Computed values

Within HSE06, a (110) slab of Ga₂GeSe (No. 122) (d_slab = 10.1 Å) is found to have a surface energy of 0.58 J/m2.
A neutral H interstitial (Hᵢ) in ordered CaGa₀.₅Al₀.₅ (No. 63) (32-atom host supercell) was studied in r²SCAN+D4, where its mean density of states in a window of roughly ±0.4 eV centred on EF equals 0.521 states/eV per atom.
The (11-20) surface of ScNbN2 (P63/mmc) (4.6 Å film) was studied in r2SCAN, where its calculated band gap equals 0.00 eV.
An Ir-on-Rh substitution (IrRh) in RhAsS (No. 29) (1/8 substitution) was studied in PBEsol, where its calculated max. energy gap near EF equals 1.178 eV and its calculated HOMO-LUMO gap equals 1.178 eV. Measurements on undoped RhAsS (phase not stated) find a band gap of 1.2 eV.
Within PET-OMat-S (machine-learned potential), the (110) surface of Ti2Ru3Ni2Al3 (P4mm) (6.4 Å film) is found to have a surface energy of 2.05 J/m2.
Within HISS, MgY2Sc (P4mm) is found to have a mean density of states in a window of roughly ±0.2 eV centred on EF of 0.838 states/eV per atom and an average vF of 2.934 10⁵ m/s.
KVS₂O₈ (No. 148) was studied in HSE06 (remark: doubtful), where its calculated max. energy gap near EF equals 3.350 eV.
Within HLE17, a (100) slab of Y₃PSb₂ (No. 139) (d_slab = 6.3 Å) is found to have a work function of 4.48 eV.
Within PET-OMat-S (machine-learned potential), a neutral Al-on-Ga antisite (next to 1 As and 3 P) in Ga3Al5P4As4 (R3m) (48-atom cell, from the pure elements) is found to have a defect formation enthalpy ΔHf of -0.39 eV.
A (001) slab of TiSnS₄ (No. 14) (d_slab = 9.1 Å) was studied in HISS, where its E_vac − E_VBM equals 6.13 eV.
BaMgBi₂ (No. 129) was studied in HSE06, where its calculated band gap equals 0.00 eV.
Within PBEsol, a neutral Cu interstitial in Rb2PdN2O4Cl2 (Cmce) (44-atom cell) (remark: doubtful: the cell isn't fully relaxed) is found to have a calculated max. energy gap near EF of 0.747 eV and a calculated HOMO-LUMO gap of 0.167 eV.
A (010) slab of GaTaO₄ (No. 60) (d_slab = 17.4 Å) was studied in r2SCAN, where its surface energy equals 1.31 J/m2.
A Bi-on-vanadium substitution (Bi_V) in ScVO₄ (No. 15) (1/4 substitution) was studied in r2SCAN (remark: doubtful: two programs disagree under PBEsol), where its ΔE_sub equals 6.67 eV.
PbCd₃SnTe₅ (No. 8) was studied in PET-OMat-S (machine-learned potential), where its ΔEf equals -0.31 eV/atom.
RhPd₈ (No. 139) was studied in MACE-MPA-0 (machine-learned potential), where its ΔEf equals 0.03 eV/atom.
Within PET-OMat-S (machine-learned potential), IrSn2 (Fm-3m) is found to have a cell volume per atom of 22.2 Å³ per atom. In experiments on it, the volume is 21.22 Å³/atom (diffraction).
Within HSE06, a thin (100)-oriented layer of Ca₂Pd₂Cu (roughly 7 angstroms thick, using the ordered phase's crystallographic axes, outermost calcium atoms replaced by magnesium) is found to have a work function of 3.98 eV.
A (100) slab of ZrAgAl (No. 63) (d_slab = 9.3 Å) was studied in HSE06, where its mean density of states in a window of roughly ±0.2 eV centred on EF equals 0.401 states/eV per atom.
A (110) slab of Hf₂MoIn (No. 123) (d_slab = 9.7 Å) was studied in PBEsol, where its calculated band gap equals 0.00 eV.
Au substituting for Zn in Ag2Zn2Sn (P4/mbm) (1 in 12) was studied in r²SCAN+D3(BJ)-ATM+SOC (remark: doubtful: it includes the strain energy of another functional's geometry), where its ΔE_sub equals -0.61 eV.
Within vdW-DF2, NbMo₂SSe₅ (No. 8) is found to have a mean density of states in a window of roughly ±0.2 eV centred on EF of 0.382 states/eV per atom.
InGaB₃Sb₅ (No. 8) was studied in r²SCAN-L, where its mean density of states in a window of roughly ±0.4 eV centred on EF equals 0.084 states/eV per atom.
Within DD-PBE0, Cd₂ZnTe₃ (No. 9) is found to have a calculated max. energy gap near EF of 1.607 eV and a calculated HOMO-LUMO gap of 1.607 eV.
A S-on-F substitution (SF) (site 1 of 2) in Cd₄OF₆ (No. 137) (1/24 substitution) was studied in r²SCAN+rVV10, where its total magnetic moment per cell equals 1 μ_B and its largest local magnetic moment (spin contribution) equals 0.528 μ_B.
Within HSE06, a (110) film of BaCaZn (about 11 Å thick) is found to have a mean density of states in a window of roughly ±0.2 eV centred on EF of 0.807 states/eV per atom.
Within HSE06, a neutral missing S atom (VS) (site 1 of 3) in Mg₂Pb₃S₃Se₂ (No. 8) (vs. pure elements, 30 atoms/cell) (remark: doubtful: it includes the strain energy of another functional's geometry) is found to have a defect formation enthalpy ΔHf of 2.71 eV.
Within r²SCAN+D3(BJ), the (10-10) surface of ThIrAl (P-62m) (6.2 Å film) is found to have a work function of 2.72 eV.
Within PBEsol, Cs₂MgI₄ (No. 139) is found to have a CBM effective mass of 0.43 m_0.
A (100) slab of Sn₅Se₅S (No. 12) (d_slab = 18.3 Å) was studied in HSE12s (remark: doubtful: it includes the strain energy of another functional's geometry), where its surface energy equals 0.41 J/m2.
Within PET-OMat-S+D3(BJ) (machine-learned potential), an As-on-S substitution (AsS) (site 1 of 3) in Pt₄S₄SeTe₃ (No. 8) (1/12 substitution) is found to have a ΔE_sub of 0.13 eV.
An O-on-F substitution (OF) in Rb₂OsF₂Br₄ (No. 12) (1/8 substitution) was studied in r2SCAN, where its ΔE_sub equals 1.59 eV.